formula  space group  case  theory  remark  volume [Å³ per atom]  experimental value
Nb₂O₅  C2/m  uniaxial strain ∥ [001]: +1%  MS-B86bl  doubtful: it relaxed to a cell whose proportions differ from the given one's by over 8%  18.4  unstrained Nb2O5 (C2/m): volume 14.64 Å³/atom (diffraction)
CaRh2TlSi  I4mm  at 5 GPa  PET-MAD-S 1.6 (machine-learned potential)  -  18.5  -
NaBaLaI₆  P3  -  MACE-MPA-0 (machine-learned potential)  -  39.0  -
Ca₂Cu₂PAs  P6̄m2  -  HISS  -  19.3  -
ordered In₀.₅Al₀.₅Sb  P4/mmm  -  optB88-vdW  -  26.2  -
Mg₃BN₃  P6₃/mmc  -0.75% isotropic strain within the (0001) plane  rVV10  -  12.5  unstrained Mg3BN3 (P63/mmc): volume 12.46 Å³/atom (diffraction)
Na₂SnCl₅F  Cm  -  r²SCAN+D3(BJ)-ATM  -  23.0  -
Sb2Al3P5  I-4m2  at 3 GPa  HSE06 hybrid DFT  -  22.4  -